First-principles data

Pb4C3Ge (space group Cm, #8)
functional: GGA-PBE
density: 9.194 g/cm³
mean distance to the nearest neighbour: 2.108 Å
lattice constant a: 12.42 Å
lattice constant b: 2.945 Å
lattice constant c: 9.476 Å
β of the conventional cell: 102.4 °

EuFe2Ni3P3 (space group Cmcm, #63)
functional: PBE+U
formation energy: -0.70 eV per atom

YGa2 (space group P6/mmm, #191)
functional: GGA-PBEsol
remark: doubtful
lattice constant a: 4.165 Å
lattice constant c: 4.034 Å
mean distance from the Ga site to its 3 nearest neighbours: 2.405 Å
experimental value: a = 4.197, c = 4.094 Å (polycrystal, powder X-ray diffraction)

ordered GeS0.2Se0.2Te0.6 (space group I4mm, #107)
functional: GGA-PBE
mean electron effective mass: 0.45 electron masses

Nb3VC2 (space group P3m1, #156), +4.5% shear deformation between [1-100] and [11-20]
functional: MACE-MPA-0 (machine-learned potential)
lowest optical phonon at the zone centre (negative if imaginary): 58.43 cm⁻¹

Gd5Ge2Sb2 (space group Cmce, #64)
functional: PBE+U
net magnetic moment: 4.21 μB per atom

Sr2ZrTiO6 (space group P4/mmm)
functional: GGA-PBEsol
formation energy: -3.30 eV per atom

cubic CaF2
functional: HSE06@PBE
calculated band gap: 9.79 eV
experimental value: band gap 12.1 eV

PI3, ultrathin sheet
functional: GGA-PBEsol
mean electron effective mass: 0.43 electron masses

CdPbO3 (space group R32), on the lattice of CdSnO3
functional: GGA-PBEsol
mean distance to the nearest neighbour: 2.140 Å
mean distance from the Pb site to its 6 nearest neighbours: 2.167 Å

InAl5N6 (space group Cm), +1.2% biaxial strain in the (100) plane
functional: GGA-PBEsol
remark: doubtful
hole mass (harmonic mean over directions): 0.986 m_e

ordered AlAs0.5Sb0.5 (space group R3m, #160), +2% strain applied along the [11-20] axis
functional: GGA-PBEsol
volume: 26.3 Å³ per atom